Calculated properties

At the PET-OMat-S+D3(BJ) (machine-learned potential) level, Zr4S7Se (Cm) shows a heat of formation of -1.6 eV/atom.
At the r²SCAN level, ZrIn2Ga (P4/mmm) shows a lattice constant a of 4.186 Å and a length of lattice vector c of 4.725 Å.
At the PBEsol+DMFT level, Cr_Co in Heusler MnCo2Si (1 in 16) shows a max. long-lived d moment (PM state) of 3.317 μB and a largest instantaneous d-shell moment m_inst of 3.514 μB.
According to HSE06, ordered SrPb2O2Br0.5Cl1.5 (P1, triclinic) (remark: doubtful: it includes the strain energy of another functional's geometry) has a ΔH_mix relative to SrPb2O2Cl2 (C2/m) and SrPb2O2Br2 (C2/m) of 1.003 meV atom⁻¹.
According to PBEsol, Au3Sn2Bi(010) surface (P2_1/m, monoclinic) (6.3 Å film) has a theoretical VBM–CBM gap of 0.0 eV.
According to r²SCAN, HfFe4Ge6(001) surface (I-42m, tetragonal) (13.0 Å film) has an average nearest-neighbor distance of 2.364 Å, a slab thickness between the outermost nuclei of 12.13 Å and a smallest interatomic separation of 2.252 Å.
According to r²SCAN, EuFe2P2 (I4/mmm, tetragonal) (remark: doubtful: it relaxed to a cell whose proportions differ from the given one's by over 8%) has a net magnetic moment μ of 2.4 μB per atom. In the lab, it shows a saturation moment per atom of 1.34 μB (ThCr2Si2-type, powder, 2 K, magnetization vs field).
According to PBEsol, Cs3H2F(001) surface (Immm, orthorhombic) (6.5 Å film) has an E_vac − E_VBM of 2.8 eV.
At the PBEsol level, Na4LiRuO4 (C2, monoclinic) shows a directional harmonic mean hole mass ⟨1/mh*⟩⁻¹ of 2.232 m_e, a maximum site-projected spin moment of 2.090 μB and a ΔH_mix relative to Li5RuO4 (C2/m) and Na5RuO4 (C2/m) of 32.65 meV atom⁻¹.
According to PBEsol, the (110) surface of Pd2ZnIn (Fm-3m) (6.7 Å film) has a density of states N(E) averaged over approximately EF ± 0.2 eV of 0.400 states/eV per atom.
According to PBEsol, Lu_Sc in ScNi2Al2 (P4/nmm, tetragonal) (1 in 8) has a substitution energy of -0.2 eV.
At the r²SCAN level, a neutral S-on-Cu antisite in MgCuSnS4 (Imma) (28-atom cell) (remark: doubtful: the cell, or its vacuum, may be too small for this result) shows a density of states N(E) averaged over approximately EF ± 0.4 eV of 0.417 states/eV per atom.